{"compound": "TaW4", "space_group": "R-3m, no. 166", "method": "EAM (force field)", "remark": "without LO-TO splitting", "maximum zone-center phonon frequency (no LO-TO splitting) [1/cm]": 204}
{"compound": "GeTe2", "space_group": "Pbcn, no. 60", "system": "[100], [001] shear strain component = +2.25%", "method": "r2SCAN meta-GGA", "remark": "without LO-TO splitting", "maximum zone-center phonon frequency (no LO-TO splitting) [1/cm]": 163}
{"compound": "MgCdSeS", "space_group": "Pmm2, no. 25", "system": "-2.25% (001) biaxial strain", "method": "HSE06 hybrid DFT", "remark": "without LO-TO splitting", "maximum zone-center phonon frequency (no LO-TO splitting) [1/cm]": 280}
{"compound": "Mg2CdZnO4", "space_group": "Cm", "system": "+1% biaxial strain in the (001) plane", "method": "r2SCAN+D3(BJ)-ATM", "remark": "without LO-TO splitting", "maximum zone-center phonon frequency (no LO-TO splitting) [1/cm]": 568}
{"compound": "CdGa4P4Se", "space_group": "R3m", "method": "PET-OMAD-S (machine-learned potential)", "remark": "without LO-TO splitting", "maximum zone-center phonon frequency (no LO-TO splitting) [1/cm]": 361}
{"compound": "In3Ga3S3Te2Se", "space_group": "P31m, no. 157", "method": "SevenNet-0+D3(BJ) (machine-learned potential)", "remark": "without LO-TO splitting", "maximum zone-center phonon frequency (no LO-TO splitting) [1/cm]": 263}
{"compound": "TlNbO4", "space_group": "P2/c", "method": "GGA-PBEsol", "remark": "without LO-TO splitting", "maximum zone-center phonon frequency (no LO-TO splitting) [1/cm]": 756}
{"compound": "Ta5Pb", "space_group": "Cmmm, no. 65", "method": "PET-OMAD-S (machine-learned potential)", "remark": "without LO-TO splitting", "maximum zone-center phonon frequency (no LO-TO splitting) [1/cm]": 186}
{"compound": "Z phase (TaCrN)", "system": "-0.5% (100) biaxial strain", "method": "MACE-MPA-0 (machine-learned potential)", "remark": "without LO-TO splitting", "maximum zone-center phonon frequency (no LO-TO splitting) [1/cm]": 409}
{"compound": "Mn3HgS3Te", "space_group": "Pmm2, no. 25", "system": "in the Mg3HgS3Te lattice", "method": "SevenNet-0 (machine-learned potential)", "remark": "without LO-TO splitting", "maximum zone-center phonon frequency (no LO-TO splitting) [1/cm]": 266}
{"compound": "Y3Sb2Se", "space_group": "P-3m1, no. 164", "method": "GGA-PBEsol", "remark": "without LO-TO splitting", "maximum zone-center phonon frequency (no LO-TO splitting) [1/cm]": 188}
{"compound": "HfTaMo2", "space_group": "P4/mmm, no. 123", "method": "PET-OMAD-S (machine-learned potential)", "remark": "without LO-TO splitting", "maximum zone-center phonon frequency (no LO-TO splitting) [1/cm]": 207}
{"compound": "NiPtAl2", "space_group": "P4/mmm, no. 123", "system": "+1.6% [001] uniaxial strain", "method": "rVV10", "remark": "without LO-TO splitting", "maximum zone-center phonon frequency (no LO-TO splitting) [1/cm]": 324}
{"compound": "Zr2InAl", "space_group": "P4/mmm, no. 123", "system": "+0.5% (100) biaxial strain", "method": "GGA-PBEsol", "remark": "without LO-TO splitting", "maximum zone-center phonon frequency (no LO-TO splitting) [1/cm]": 304}
{"compound": "AgZnBi", "space_group": "C2/m, no. 12", "method": "HSE06 hybrid DFT", "remark": "without LO-TO splitting", "maximum zone-center phonon frequency (no LO-TO splitting) [1/cm]": 156}
{"compound": "In3AlP2As2", "space_group": "P3m1, no. 156", "system": "-4.5% [1-100] uniaxial strain", "method": "CHGNet 0.3.0 (machine-learned potential)", "remark": "without LO-TO splitting", "maximum zone-center phonon frequency (no LO-TO splitting) [1/cm]": 269}
{"compound": "LuTaS4", "space_group": "C2/c, no. 15", "system": "uniaxial strain ∥ [001]: +1.5%, transverse dimensions constant", "method": "GGA-PBEsol", "remark": "without LO-TO splitting", "maximum zone-center phonon frequency (no LO-TO splitting) [1/cm]": 426}
{"compound": "Pd2In3", "space_group": "P-3m1, no. 164", "system": "uniaxial strain ∥ [0001]: +2.4%, transverse dimensions constant", "method": "r2SCAN meta-GGA", "remark": "doubtful: the k-mesh, or the interpolation on it, may be too coarse; without LO-TO splitting", "maximum zone-center phonon frequency (no LO-TO splitting) [1/cm]": 165}
{"compound": "NaLiBe2P2", "space_group": "P-3m1, no. 164", "method": "r2SCAN meta-GGA", "remark": "without LO-TO splitting", "maximum zone-center phonon frequency (no LO-TO splitting) [1/cm]": 675}
{"compound": "B3N2Sb", "space_group": "R32", "method": "rev-vdW-DF2", "remark": "without LO-TO splitting", "maximum zone-center phonon frequency (no LO-TO splitting) [1/cm]": 1286}
{"compound": "Sb2SSeTe", "space_group": "P21/m, no. 11", "system": "(010) in-plane biaxial strain of +3%, no out-of-plane cell relaxation", "method": "MACE-MPA-0+D3(BJ) (machine-learned potential)", "remark": "without LO-TO splitting", "maximum zone-center phonon frequency (no LO-TO splitting) [1/cm]": 228}
{"compound": "AgAlSeTe", "space_group": "I212121, no. 24", "method": "GGA-PBEsol", "remark": "without LO-TO splitting", "maximum zone-center phonon frequency (no LO-TO splitting) [1/cm]": 339}
{"compound": "Mg2ScPd", "space_group": "F-43m", "method": "MACE-MPA-0 (machine-learned potential)", "remark": "without LO-TO splitting", "maximum zone-center phonon frequency (no LO-TO splitting) [1/cm]": 256}
{"compound": "MgCdGe2P3As", "space_group": "P1, no. 1", "system": "uniaxial strain ∥ [010]: +4.5%, transverse dimensions constant", "method": "r2SCAN meta-GGA", "remark": "without LO-TO splitting", "maximum zone-center phonon frequency (no LO-TO splitting) [1/cm]": 354}
{"compound": "rocksaline MgMoN2", "system": "+4.5% (10-10) biaxial strain", "method": "r2SCAN meta-GGA", "remark": "without LO-TO splitting", "maximum zone-center phonon frequency (no LO-TO splitting) [1/cm]": 734}
{"compound": "rhombohedral Sb", "space_group": "R-3m, no. 166", "system": "[1-100], [0001] shear strain component = +2.25%", "expt.": "unstrained Sb (rhombohedral beta-phase (grey arsenic type), R-3m): highest zone-centre phonon 149.2 cm⁻¹ (Raman spectroscopy)", "method": "r2SCAN meta-GGA", "remark": "without LO-TO splitting", "maximum zone-center phonon frequency (no LO-TO splitting) [1/cm]": 158}
{"compound": "Co2NbSi2", "space_group": "I4/mmm, no. 139", "method": "PET-OMat-S (machine-learned potential)", "remark": "without LO-TO splitting", "maximum zone-center phonon frequency (no LO-TO splitting) [1/cm]": 529}
{"compound": "Cd2HgZnS4", "space_group": "Cm, no. 8", "method": "Stillinger-Weber (force field)", "remark": "without LO-TO splitting", "maximum zone-center phonon frequency (no LO-TO splitting) [1/cm]": 427}
{"compound": "AlGa3S4F4", "space_group": "P3m1, no. 156", "method": "HSE06+D3(BJ)", "remark": "without LO-TO splitting", "maximum zone-center phonon frequency (no LO-TO splitting) [1/cm]": 828}
{"compound": "Mg4AuAl", "space_group": "I422, no. 97", "method": "HSE06 hybrid DFT", "remark": "without LO-TO splitting", "maximum zone-center phonon frequency (no LO-TO splitting) [1/cm]": 332}
{"compound": "BaTiP2S8", "space_group": "P-3", "system": "+4.5% biaxial strain in the (0001) plane, other dimensions held", "method": "r2SCAN meta-GGA", "remark": "without LO-TO splitting", "maximum zone-center phonon frequency (no LO-TO splitting) [1/cm]": 600}
{"compound": "Ga5AlN2P4", "space_group": "P3m1, no. 156", "system": "in the Ga5AlN2As4 lattice", "method": "PET-OMat-S (machine-learned potential)", "remark": "without LO-TO splitting", "maximum zone-center phonon frequency (no LO-TO splitting) [1/cm]": 538}